Within PBEsol, Co4In3Ge in Pmmm is found to have a net moment of 0.23 μB/atom.

Within PBEsol, WTaRuNi in Pmmm (lattice fixed to that of WMoRuNi) is found to have a net moment of 0.00 μB/atom.

Mn2CoAl in F-43m (+1.5% (110) biaxial strain) was studied in PBEsol (remark: doubtful), where its net moment equals 0.50 μB/atom. Measurements on unstrained Mn2CoAl (F-43m) find a saturation moment per atom of 0.5 μB (polycrystal, 5 K, SQUID magnetometry).

Within r²SCAN, Ca2FeO3 in Immm (lattice fixed to that of Sr2FeO3) is found to have a net moment of 0.67 μB/atom.

Mn2FePb in P4/mmm was studied in mBEEF, where its net moment equals 2.69 μB/atom.

Co2NiAl in P4/mmm (-3% uniaxial strain parallel to [110]) was studied in mBEEF, where its net moment equals 0.74 μB/atom.

FePtNi2 in F222 was studied in HSE06, where its net moment equals 1.40 μB/atom.

Within vdW-DF-C09, BaIrSiO6 in P312 (-2% uniaxial strain parallel to [11-20]) is found to have a net moment of 0.14 μB/atom.

NbMnRuIr in F-43m was studied in vdW-DF-cx, where its net moment equals 1.19 μB/atom.

Within r²SCAN, NiPt3 in Pm-3m (lattice fixed to that of TaPt3) is found to have a net moment of 0.50 μB/atom.

Fe2Co in I4/mmm (at 16 GPa) was studied in PBEsol, where its net moment equals 2.23 μB/atom.

Within LDA, CrFe2Pd2 in I4/mmm (pressurized to 3 GPa) (remark: doubtful: the result may owe much to the strain of another method's geometry) is found to have a net moment of 0.71 μB/atom.

Within LDA, CoCu4In in F-43m (remark: not the ground state) is found to have a net moment of 0.13 μB/atom.

Within MS-PBEl, Ag2CuRu in I-4m2 is found to have a net moment of 0.45 μB/atom.

nickel oxide in R-3m (-3% uniaxial strain parallel to [1-100]) was studied in PBEsol+SOC, where its net moment equals 0.00 μB/atom.

Within r²SCAN, Sr2FeAuP2 in P-6m2 (remark: not the ground state) is found to have a net moment of 0.52 μB/atom.